Computed values

r2SCAN+rVV10 gives Mg3TeSeS [P63mc] a volume of 21.2 Å³/atom. DFT-r2SCAN gives Li3Mn2CoP3 [P4/nmm] a calculated band gap of 0.00 eV. DFT-r2SCAN predicts that Cs2LiVO4 [I-4] has a volume of 18.0 Å³/atom. When Cs2LiVO4 (Cmc21) is measured, the volume is 19.02 Å³/atom (diffraction). DFT-r2SCAN gives trititanium pentaoxide (Ti3O5) [C2/m] a net moment of 0.00 μB/atom.